First-principles data

At the rMS-RPBEl level, In1 Sb1 Sn1(11-20) (P3m1, no. 156) (10.7 Å thin film) shows a work function of 3.98 eV.
According to DFT (PBEsol), Pt4 W1(110) (I4/m, no. 87) (8.8 Å thin film) has a surface energy of 2.57 J/m2.
At the DFT (r2SCAN) level, the (11-20) surface of Pt2NiCuAl6 (P3m1) (8.3 Å film) shows a mean distance to the nearest neighbour of 2.457 Å, a distance between the film's outermost nuclei of 6.444 Å and a shortest distance between two atoms of 2.373 Å.
At the r2SCAN+D3(BJ)-ATM level, K2 Na2 O4 Th1(001) (C2/m, no. 12) (14.2 Å thin film) shows a surface energy of 0.43 J/m2.
According to HSE12, a (100) film of Al6 Co2 Ni3 Pt1 (approximately 12 Å in thickness, {102}-oriented in the parent tetragonal frame, copper in place of the outermost cobalt) (remark: doubtful) has a work function of 4.75 eV.
At the hybrid DFT (HSE06) level, Be substituting for Co in delafossite PdCoO2 (R-3m) (1 in 7) shows a substitution energy of -1.37 eV.
At the DFT (r2SCAN) level, Ge1 Ir1 La1(001) (P2$_{1}$3, no. 198) (12.9 Å thin film) shows a mean distance to the nearest neighbour of 2.570 Å, a distance between the film's outermost nuclei of 11.64 Å and a shortest distance between two atoms of 2.359 Å.
At the DFT (r2SCAN) level, Cu substituting for Au (next to 8 Au and 4 Mo) in MoNiAu2 (P4mm) (1 in 16) (remark: doubtful: the cells may differ in a second way, such as a distortion that only some of them made, so their differences needn't come from the stated change) shows a lattice constant a of 2.759 Å, a lattice constant c of 7.898 Å, a mean distance from the doped site to its 12 nearest neighbours of 2.812 Å and a change in volume per atom of -0.805 %.
As measured, Mg2 O4 Si1 (Pnma) has a volume of 10.37 Å³/atom (diffraction). At the DFT (r2SCAN) level, Mg2 O4 Si1 (Fddd, no. 70) shows a volume of 10.4 Å³/atom.
At the DFT (LDA) level, Br1 O7 Pb4 (C2/m, no. 12) (well-separated dopants) (remark: doubtful: it includes the strain energy of another functional's geometry) shows an interaction energy of the pair (negative for attraction) of -0.598 eV.
At the DFT (PBEsol) level, the point defect Ta$_{Sr}$ in Ca1 Ge1 Sr1 (P31m, no. 157) (1/9 substitution) shows a net spin moment of the cell of 0.913 μB and a largest spin moment on one atom of 0.186 μB.
According to DFT (PBEsol), the neutral point defect V$_{Ni}$ (8-fold site) in Ba1 Ga6 Ni4 (P-6m2, no. 187) (supercell size: 33 atoms) has a density of states within about 0.4 eV of the Fermi level of 0.454 states/eV per atom.